Computed values

r²SCAN predicts that MgSiN2 in P3m1 has a cell volume per atom of 10.8 Å³ per atom.
LDA gives Rb4S4Sn in P-43m (on the lattice of Cs4SnS4) a Voigt–Reuss–Hill shear modulus of 6.27 GPa, an aggregate Young's modulus Y (VRH) of 15.83 GPa, an elastic tensor component C11 of 21.94 GPa, an elastic tensor component C12 of 5.70 GPa and an elastic tensor component C44 of 5.27 GPa.
GGA-PBEsol predicts that BiClO2Pb in Cmcm (-3% biaxial strain in the (100) plane, other dimensions held) has a lowest zone-centre optic mode frequency (negative when imaginary) of 73.25 cm-1, a mean electronic dielectric constant ε_∞ of 6.266 and a long-wavelength refractive index n_∞ averaged over polarisation directions of 2.503.
PBE+D3(BJ) gives tetragonal silver mercuric iodide (-1.2% biaxial strain in the (001) plane) a calculated energy gap of 1.23 eV. Experimentally, Ag2HgI4 (I-4) has a band gap of 2.45 eV (nanostructure, diffuse reflectance).
GGA-PBEsol gives AlCu2O4Sc in P2/m an average of the 6 shortest interatomic distances from the Sc site of 2.090 angstrom.
SevenNet-0 (machine-learned potential) gives GeO8Ti2Zr in Cmm2 a cell volume per atom of 11.1 Å³ per atom.
MACE-MPA-0 (machine-learned potential) predicts that AsK2Mn2P in P4mm (remark: doubtful: it relaxed to a cell whose proportions differ from the given one's by over 8%) has a lowest zone-centre optic mode frequency (negative when imaginary) of 81.87 cm-1.
PET-OMat-S (machine-learned potential) gives Fe7Ru in P-6m2 (at 16 GPa) a cell volume per atom of 10.1 Å³ per atom.
r2SCAN+rVV10 predicts that AlBN2 in Pmm2 has a lattice parameter along the a axis of 2.752 angstrom, a lattice parameter b of 6.291 angstrom, a length of lattice vector c of 4.988 angstrom, a crystal density of 2.531 g cm⁻³, an average nearest-neighbor distance ⟨d_NN⟩ of 1.532 angstrom and a shortest N nearest-neighbour distance of 1.411 angstrom.
revPBE predicts that GaIn2Sb3 in P3m1 (remark: doubtful) has a near-Fermi-level density of states (DOS, window half-width ≈ 0.2 eV) of 0.032 states/eV per atom.
GLLB-SC gives O9Pb3TiZr2 in Cm (+0.75% uniaxial strain along [001]) a calculated smallest direct gap of 4.740 eV.
PET-OMat-S (machine-learned potential) predicts that CRe2SiY in Cmcm has a cell volume per atom of 15.7 Å³ per atom.
LDA gives GeSi2 in C2/m (-3% uniaxial strain along [100]) a cell volume per atom of 19.9 Å³ per atom.
LDA gives O5TiW in I4mm an E_form of -2.69 eV/atom.
GGA-PBE predicts that AgCu3O2 in R-3m has a cell volume per atom of 14.8 Å³ per atom.
MACE-MPA-0 (machine-learned potential) gives KCoF3 (potassium trifluorocobaltate(II)) in P4/mmm (+1.6% uniaxial strain along [110]) a cell volume per atom of 14.4 Å³ per atom. Measurements on unstrained KCoF3 (Pm-3m) find a volume of 13.49 Å³/atom (diffraction).
rev-vdW-DF2 predicts that C2Ge5Si in P3m1 has a crystal density of 5.141 g cm⁻³, an average nearest-neighbor distance ⟨d_NN⟩ of 2.183 angstrom, a lattice parameter along the a axis of 3.133 angstrom, a length of lattice vector c of 31.55 angstrom and a d_avg (Si site to first-shell neighbours) of 2.072 angstrom.
HSE06@PBE gives O6Si2Sn in C2 (-2% uniaxial strain along [001]) a calculated energy gap of 5.22 eV.
HSE predicts that BaHfO6SrTi in I-4 (+2% biaxial strain in the (110) plane) has a calculated energy gap of 4.00 eV.
PET-OMat-S (machine-learned potential) gives Mn3PtF8 in P-42m a lowest zone-centre optic mode frequency (negative when imaginary) of -146.4 cm-1.
GGA-PBEsol predicts that TiTaSiGe in Pmmm has an E_form of -0.41 eV/atom.
r²SCAN gives MgZn2-type Ru2Zr an E_form of -0.41 eV/atom.
PET-MAD-S 1.6 (machine-learned potential) gives AsO6PbSb in P312 (-1% biaxial strain in the (0001) plane) a cell volume per atom of 13.7 Å³ per atom.
GGA-PBE predicts that GaN3Sc2 in I4/mmm (-3.6% uniaxial strain along [001]) has a strain energy per atom of 12.80 meV atom⁻¹ and an axial stress under uniaxial loading (tensile positive) of -10.80 GPa.
PBE+D3(BJ) predicts that GaVS2Se2 in Pm (+3.6% shear strain between [001] and [010]) has a net magnetic moment μ of 0.05 μB per atom.
PET-OMat-S (machine-learned potential) predicts that Mo (molybdenum) (started as Fmmm) has an energy relative to bcc of -0.29 meV atom⁻¹.
GGA-PBEsol predicts that A15 vanadium-gallium in Pm-3n has a near-Fermi-level density of states (DOS, window half-width ≈ 0.2 eV) of 1.770 states/eV per atom, a near-E_F spin polarization of -2.31 % and a maximum site-projected spin moment of 0.144 μ_B.
HSE06@PBE gives GaInSe2 in P63mc a calculated energy gap of 1.06 eV.
SevenNet-l3i5 (machine-learned potential) gives CuSnO3 (copper metastannate) in C2/m an E_form of -1.08 eV/atom.
SCAN predicts that C2GeSi2Sn in Cm (-2% uniaxial strain along [001]) has a near-Fermi-level density of states (DOS, window half-width ≈ 0.2 eV) of 0.064 states/eV per atom.
SevenNet-l3i5 (machine-learned potential) predicts that Co3FeMnNi3 in P-4m2 (-1% biaxial strain in the (001) plane) has a strain energy per atom of 1.498 meV atom⁻¹ and a mean in-plane stress (negative in compression) of -2.203 GPa.
PET-OMat-S+D3(BJ) (machine-learned potential) predicts that PtS4Sn in P2/m (+1% biaxial strain in the (100) plane) has a strain energy per atom of 2.211 meV atom⁻¹ and a mean in-plane stress (negative in compression) of 1.773 GPa.